First-principles data

Calculations on cubic boron nitride (F-43m) with PET-OMAD-S (machine-learned potential) (remark: doubtful: it includes the strain energy of another functional's geometry) yield an E_f of -1.4 eV per atom. Experiment gives it a formation enthalpy of -266.9 kJ/mol (powder, 298.15 K, fluorine bomb calorimetry).
Calculations on Al3InP2As2 (Fmm2) with PBE yield an E_f of -0.5 eV per atom.
With PBE+D3(BJ), we obtain for In3GaSe2S2 (P3m1) an E_f of -0.5 eV per atom.
With PBEsol, we obtain for trigonal MoCrC2 (P-3m1) an E_f of 0.0 eV per atom.
Calculations on monoclinic CoTeO2F2 (C2/c) with PBE+U yield an E_f of -1.9 eV per atom.
Calculations on trigonal Ti2Re2SSe7 (P3m1) with r2SCAN+D3(BJ) yield an E_f of -0.7 eV per atom.
With MACE-MPA-0 (machine-learned potential), we obtain for RhAl4 (R-3m) an E_f of -0.3 eV per atom.
With TPSS, we obtain for trigonal InGa3Al2P6 (P3m1) an E_f of -0.4 eV per atom.
With optB88-vdW, we obtain for Zr4Ge3Sn (P3m1) an E_f of 0.0 eV per atom.
Calculations on CoNiB (Fmmm) with PBEsol yield an E_f of -0.3 eV per atom.
Calculations on monoclinic Li2GaAlO4 (C2/m) with r2SCAN yield an E_f of -2.6 eV per atom.
With MACE-MPA-0 (machine-learned potential), we obtain for monoclinic Pt2PdNiSi4 (Pm) an E_f of -0.6 eV per atom.
With MACE-MPA-0 (machine-learned potential), we obtain for tetragonal Al5N2P2As (I-4m2) (remark: doubtful: it relaxed to a cell whose proportions differ from the given one's by over 8%) an E_f of -0.7 eV per atom.
With PET-OMat-S (machine-learned potential), we obtain for orthorhombic Ti3Nb2WN6 (Cmmm) an E_f of -1.2 eV per atom.
With r2SCAN, we obtain for cubic MgInGe (F-43m) an E_f of 0.0 eV per atom.
With SevenNet-l3i5 (machine-learned potential), we obtain for monoclinic Ta3WC4 (C2/c) an E_f of -0.4 eV per atom.
With PBE, we obtain for rhombohedral Zr3Mn3Bi2 (R32) an E_f of 0.1 eV per atom.
Calculations on trigonal Ga2YB3As6 (P3m1) with rev-vdW-DF2 yield an E_f of 0.1 eV per atom.
With MACE-MPA-0 (machine-learned potential), we obtain for CsAu3Se2 (P-3m1) an E_f of -0.5 eV per atom.
With PBE, we obtain for orthorhombic Sn2Zn2Se3Te (Pmmm) an E_f of -0.3 eV per atom.
Calculations on hexagonal CsTiBr3 (P63/mmc) with PBE (remark: doubtful: it includes the strain energy of another functional's geometry) yield an E_f of -1.5 eV per atom.
With PBEsol, we obtain for tetragonal TiMoN (I-4m2) an E_f of -1.0 eV per atom.
Calculations on Mn2NiP2O8 (P21/c) with PBE+U yield an E_f of -2.4 eV per atom.
Calculations on trigonal SnCd2Zn3O6 (P3m1) with r2SCAN (remark: doubtful: it includes the strain energy of another functional's geometry) yield an E_f of -1.3 eV per atom.
Calculations on orthorhombic RuCu3 (Pmmm) with PBE yield an E_f of 0.2 eV per atom.
Calculations on a two-dimensional crystal of Mn2PAsS6 with MACE-MPA-0 (machine-learned potential) yield an E_f of -0.4 eV per atom.
With SevenNet-0 (machine-learned potential), we obtain for thortveitite-type magnesium diarsenate (C2/m) an E_f of -1.9 eV per atom.
With LDA, we obtain for rhombohedral BiSbTe3 (R3m) an E_f of -0.2 eV per atom.
Calculations on triclinic Na3LiFe4S8 (P1) with PBE yield an E_f of -0.7 eV per atom.
With PET-OMat-S (machine-learned potential), we obtain for SnSi2 (I4/mmm) an E_f of 0.4 eV per atom.
Calculations on TiCoNi2Si4 (Pm) with revPBE (remark: doubtful: it includes the strain energy of another functional's geometry) yield an E_f of -0.3 eV per atom.
Calculations on rhombohedral In2Al3NP4 (R3m) with BLYP (remark: doubtful: it includes the strain energy of another functional's geometry) yield an E_f of -0.5 eV per atom.